Simulation summary

When Ra₃Sr₃Se₂O₄ (space group P1̄) is calculated with DFT (PBEsol), the theoretical smallest direct gap is 1.787 eV.
When ordered Sn₀.₅Ge₀.₅Se₂ (space group C2/m) is calculated with DFT (LDA) (remark: doubtful: the gap is so narrow that the bands may be crossed or inverted), the theoretical smallest direct gap is 0.329 eV.
When ScIn₂N₃ (space group P3̄m1) (-2.25% biaxial strain in the (0001) plane, other dimensions held) is calculated with hybrid DFT (HSE06), the theoretical smallest direct gap is 2.469 eV.
We ran hybrid DFT (HSE06) on YSc3In2N6 (space group P3m1) (+3% biaxial strain in the (10-10) plane) and found that its theoretical smallest direct gap is 1.926 eV, its strain energy Es is 27.23 meV per atom and its average in-plane normal stress (+ tensile, − compressive) is 11.23 GPa.
When Cs₂KIrH₆ (space group Fm3̄m) is calculated with DFT (LDA), the theoretical smallest direct gap is 2.794 eV.
When ScSF (space group P4/nmm) is calculated with hybrid DFT (HSE06), the theoretical smallest direct gap is 1.643 eV.
We ran DFT (PBEsol) on LiIO₃ (space group P6₃) (-0.8% biaxial strain in the (0001) plane) and found that its theoretical smallest direct gap is 3.472 eV.
When Ge₄C (space group R3m) (+1% biaxial strain in the (0001) plane) is calculated with HSE12 (remark: doubtful), the theoretical smallest direct gap is 0.234 eV.
We ran RS-DDH on NaNbF₆ (space group Fm3̄m) and found that its theoretical smallest direct gap is 11.24 eV.
We ran optB88-vdW on Mg₂ZnN₂ (space group C2/m) and found that its theoretical smallest direct gap is 0.555 eV.
We ran PBE0+SOC on CdSnGeZnO₄ (space group Pm) (+1.5% shear strain between [010] and [001]) and found that its theoretical smallest direct gap is 2.814 eV, its strain energy Es is 0.180 meV per atom and its τ is 0.263 GPa.
When AgCuCdSnSeS3 (space group P1) (+3% biaxial strain in the (010) plane) is calculated with HISS, the theoretical smallest direct gap is 1.560 eV, the strain energy Es is 10.03 meV per atom and the average in-plane normal stress (+ tensile, − compressive) is 2.257 GPa.
When InGa₂P₂As (space group I4̄m2) (at 6 GPa) is calculated with WC, the theoretical smallest direct gap is 0.978 eV.
We ran sX-LDA on In₂AlGaSe₄ (space group P1) (-0.8% biaxial strain in the (001) plane) and found that its theoretical smallest direct gap is 1.084 eV.
When Sr₂ScNbO₆ (space group R3̄) (on the lattice of Sr2ScBiO6) is calculated with hybrid DFT (HSE06), the theoretical smallest direct gap is 4.546 eV.
We ran MS0 on KCd2InSe4 (space group I-42m) (+3% biaxial strain in the (001) plane) (remark: doubtful: it relaxed to a cell whose proportions differ from the given one's by over 8%) and found that its theoretical smallest direct gap is 0.967 eV.
When BaMg₂S₃ (space group Immm) is calculated with DFT (PBEsol), the theoretical smallest direct gap is 2.145 eV.
We ran hybrid DFT (HSE06) on ordered Ga₀.₅Al₀.₅Sb (space group R3m) (at 2 GPa) and found that its theoretical smallest direct gap is 1.146 eV.
We ran LC-ωPBE on TeBr₃ (space group Cm) (at 2 GPa) and found that its theoretical smallest direct gap is 7.291 eV.
We ran M05 on Al₃BSb₄ (space group Pmm2) and found that its theoretical smallest direct gap is 1.651 eV.
When SiS₂ (space group Pna2₁) is calculated with MGGAC, the theoretical smallest direct gap is 4.217 eV.
We ran evGW0@PBEsol on Na₂PbCdCl₆ (space group R3) and found that its theoretical smallest direct gap is 5.847 eV.
We ran hybrid DFT (HSE06) on Zn4SeTe3 (space group Pmm2) and found that its theoretical smallest direct gap is 1.933 eV.
We ran rSCAN on MgZnO2 (space group P4/nmm) and found that its theoretical smallest direct gap is 3.786 eV. Experiment gives MgZnO2 (alloy, P63mc) a band gap of 4.5 eV (film).